As measured, Tl3TaS4 (I-43m) has a volume of 28.20 Å³/atom (diffraction).
Q: What does PBE give for hexagonal Tl3TaS4 in No. 173?
A: The V/N is 39 Å^3/atom.

Task: estimate the PBE result for monoclinic ScCrV2O6 in No. 15.
Answer: V/N 12 Å^3/atom

Q: What does PBE give for hexagonal BeAl3B5 in No. 189?
A: The V/N is 9 Å^3/atom.

Q: What does r²SCAN give for tetragonal BaVCoAs2 in No. 129?
A: The V/N is 21 Å^3/atom.

Q: What does r²SCAN give for monoclinic AgP2O6 in No. 14?
A: The V/N is 14 Å^3/atom.

Q: What does r2SCAN+rVV10 give for monoclinic AgI2Cl in No. 8?
A: The V/N is 32 Å^3/atom.

Q: What does PBEsol give for orthorhombic CrCoB2 in No. 38?
A: The V/N is 8 Å^3/atom.

Task: estimate the r2SCAN+rVV10 result for cubic EuPtBi in No. 216.
Answer: V/N 26 Å^3/atom

Q: What does r2SCAN+rVV10 give for tetragonal Cd3MnTe4 in No. 121?
A: The V/N is 34 Å^3/atom.

As measured, LiScSi2O6 (C2/c) has a volume of 11.02 Å³/atom (diffraction).
Q: What does r²SCAN give for monoclinic LiScSi2O6 in No. 15?
A: The V/N is 11 Å^3/atom.

Q: What does r2SCAN+U give for triclinic Na4Co3Mn2O10 in No. 2?
A: The V/N is 10 Å^3/atom.

Task: estimate the r2SCAN+rVV10 result for monoclinic CoTeO4 in No. 14.
Answer: V/N 11 Å^3/atom

Task: estimate the r2SCAN+U result for Cs3V7O16 in P1.
Answer: V/N 16 Å^3/atom

Q: What does HSEsol give for cubic RhSbSe in No. 198?
A: The V/N is 19 Å^3/atom.

Q: What does r²SCAN give for monoclinic BeB2C4 in No. 8?
A: The V/N is 8 Å^3/atom.

Task: estimate the r²SCAN result for CoTi2O5 in Cmcm.
Answer: V/N 11 Å^3/atom

Task: estimate the r2SCAN+D4 result for monoclinic NH4PCl4 in No. 12.
Answer: V/N 20 Å^3/atom

When CsCd(NO2)3 (R3) is measured, the volume is 14.77 Å³/atom (diffraction).
Task: estimate the HSE06 result for rhombohedral CsCd(NO2)3 in No. 146.
Answer: V/N 15 Å^3/atom

As measured, MnTiO3 (R-3) has a volume of 10.89 Å³/atom (diffraction).
Task: estimate the PBE result for MnTiO3 in R3c.
Answer: V/N 11 Å^3/atom

Experiment gives Sr2Co2O5 (Ima2) a volume of 13.36 Å³/atom (diffraction).
Q: What does r2SCAN+U give for orthorhombic Sr2Co2O5 in No. 55?
A: The V/N is 13 Å^3/atom.

Task: estimate the PBE result for WOsB6 in Imm2.
Answer: V/N 9 Å^3/atom

When LiBF4 (P3121) is measured, the volume is 12.67 Å³/atom (200 K, diffraction).
Task: estimate the HSE06 result for orthorhombic LiBF4 in No. 63.
Answer: V/N 11 Å^3/atom

Q: What does r2SCAN+U give for triclinic CoF4 in No. 2?
A: The V/N is 12 Å^3/atom.

Q: What does PBE give for beta-CsCrI3 in Pbcn?
A: The V/N is 42 Å^3/atom.

Task: estimate the r²SCAN result for tetragonal LiMn2AgAs2 in No. 93.
Answer: V/N 19 Å^3/atom

Q: What does r2SCAN+U give for monoclinic CoFeHTeO6 in No. 7?
A: The V/N is 10 Å^3/atom.

Task: estimate the r²SCAN result for orthorhombic CsCuPdF6 in No. 74.
Answer: V/N 16 Å^3/atom

Task: estimate the r²SCAN result for cubic TaH2 in No. 225.
Answer: V/N 8 Å^3/atom

Q: What does PBE give for hexagonal CaNi2 in No. 194?
A: The V/N is 16 Å^3/atom.

Task: estimate the PBEsol result for Na2VSiO5 in P4/nmm.
Answer: V/N 12 Å^3/atom

Q: What does r²SCAN give for GaVO4 in Imma?
A: The V/N is 10 Å^3/atom.

Q: What does r²SCAN give for trigonal HfInB in No. 164?
A: The V/N is 16 Å^3/atom.